DFT results

Crystal & Space group & Theory & Cell volume per atom [Å3/atom] & observed \\
\hline
PdCuPb & P63/mmc & r2SCAN+rVV10 & 17 & - \\
Cu3Au-type Zr3In & - & PBE & 22 & volume 22.18 Å³/atom (diffraction) \\
NaCaAcCl6 & P3 & r²SCAN & 25 & - \\
Rb2BaCaF6 & P21 & r²SCAN & 20 & - \\